Ga2AlN3 (P6_3mc, no. 186) by PBEsol (remark: without LO-TO splitting) → highest optical phonon frequency at Γ 801 cm-1
ordered TiSi0.5Ge0.5 (P2/m, no. 10), -2.4% uniaxial strain along [100] by PBE (remark: without LO-TO splitting) → highest optical phonon frequency at Γ 340 cm-1
LaPtSb (F-43m, no. 216), on the lattice of HoPtSb by PBEsol (remark: without LO-TO splitting) → highest optical phonon frequency at Γ 185 cm-1
LiRhAl2 (Fm-3m, no. 225), +1% biaxial strain in the (001) plane by PBEsol (remark: without LO-TO splitting) → highest optical phonon frequency at Γ 453 cm-1
NbP (I41md), +1% biaxial strain in the (001) plane, other dimensions held by PBEsol (remark: without LO-TO splitting) → highest optical phonon frequency at Γ 383 cm-1 [experiment: unstrained NbP (I41md): highest zone-centre phonon 391 cm⁻¹ (single crystal, Raman at room temperature)]
Li2CuNbO4 (P-6m2, no. 187) by MACE-MPA-0 (machine-learned potential) (remark: without LO-TO splitting) → highest optical phonon frequency at Γ 670 cm-1
zinc-blende ZnO by PBEsol (remark: without LO-TO splitting) → highest optical phonon frequency at Γ 385 cm-1 [experiment: ZnO (P63mc): highest zone-centre phonon 551.7 cm⁻¹ (single crystal, 10 K, inelastic neutron scattering)]
Al3PAs2 (P3m1, no. 156) by MACE-MPA-0 (machine-learned potential) (remark: without LO-TO splitting) → highest optical phonon frequency at Γ 407 cm-1
lutetium trifluoride (P-3m1, no. 164), +3% shear strain between [1-100] and [11-20] by PBEsol (remark: without LO-TO splitting) → highest optical phonon frequency at Γ 457 cm-1 [experiment: unstrained LuF3 (Pnma): highest zone-centre phonon 528 cm⁻¹ (295 K, polarized Raman)]
MgNb2O6 (P42/mnm) by MACE-MPA-0 (machine-learned potential) (remark: without LO-TO splitting) → highest optical phonon frequency at Γ 839 cm-1 [experiment: MgNb2O6 (Pbcn): highest zone-centre phonon 906.8 cm⁻¹ (powder, doped, Raman)]
Fe4CoPd (Pm, no. 6) by PET-OMat-S (machine-learned potential) (remark: without LO-TO splitting) → highest optical phonon frequency at Γ 287 cm-1
cadmium(II) fluoride, freestanding sheet by PBEsol+D3 (remark: without LO-TO splitting) → highest optical phonon frequency at Γ 328 cm-1